Simulation summary

formula & space group & case & method & remark & result & experiment \\
\hline
Hf$_2$TiC$_3$ & P-3m1, trigonal & (0001) biaxial strain, ε = -0.75% & GGA-PBE & - & mean atomic volume 11.7 Å³/atom & - \\
Ca$_3$SiSe & Imma, orthorhombic & - & r²SCAN & - & mean atomic volume 30.9 Å³/atom & - \\
TiSi$_2$N$_4$ & I-42d, tetragonal & - & GGA-PBEsol & doubtful: it includes the strain energy of another functional's geometry & formation energy -1.35 eV/atom & - \\
CaGa$_2$Al$_2$ & C2/m, monoclinic & - & GGA-PBE & - & formation energy -0.30 eV/atom & - \\
NbCl$_5$ (niobium pentachloride) & I4/m, tetragonal & - & PBE+D3(BJ) & - & mean atomic volume 26.6 Å³/atom & NbCl5 (C2/m): volume = 26.79 Å³/atom (diffraction) \\
LuGa$_2$AlSe$_6$ & R3, rhombohedral & - & r²SCAN & - & mean atomic volume 22.9 Å³/atom & - \\
B2AlP2As & P3m1 & - & GGA-PBE & - & lattice parameter a 3.485 Å; unit-cell parameter c 8.774 Å; mass per unit volume 3.338 g/cc; average nearest-neighbor distance 2.045 Å; distance from phosphorus to the closest atom in its first coordination shell 1.960 Å; distance from phosphorus to the furthest atom in its first coordination sphere 2.104 Å & - \\
ScGa$_2$BP$_4$ & Pm, monoclinic & external pressure of 8 GPa & PBE0 & - & calculated energy gap 1.97 eV & - \\
2H-gallium antimonide & - & - & GGA-PBE & - & mean atomic volume 30.0 Å³/atom & - \\
ordered Ga$_{0.5}$Al$_{0.5}$Bi & R3m, rhombohedral & - & GGA-PBE & - & mean atomic volume 33.4 Å³/atom & - \\
YBCO (YBa2Cu3O7) & - & +0.5% biaxial strain in the (001) plane & GGA-PBEsol & - & mean atomic volume 13.0 Å³/atom & unstrained YBa2Cu3O7 (Pmmm): volume = 13.33 Å³/atom (diffraction) \\
PtSe$_2$ (platinum diselenide) & - & two-dimensional structure, biaxially strained in plane by +2% & SevenNet-0 (machine-learned potential) & without LO-TO splitting & top zone-centre optical mode 163 cm-1 & - \\
BAl$_3$As$_4$ & Amm2, orthorhombic & - & PET-OMat-S+D3(BJ) (machine-learned potential) & - & mean atomic volume 20.4 Å³/atom & - \\
LaGaAs & I-4m2, tetragonal & (100) biaxial strain, ε = -1% & PBE+D3(BJ) & - & mean atomic volume 23.2 Å³/atom & - \\
HfSiO4 & I41/amd & +3.38% shear strain between [100] and [001] & HSE06@PBE & - & calculated minimum vertical band gap 7.628 eV & - \\
TaWCN & R3m, rhombohedral & - & LDA & - & average DOS within approximately ±0.2 eV of the Fermi level 0.319 states/eV per atom; ⟨v$_F$⟩ 6.687 10⁵ m/s & - \\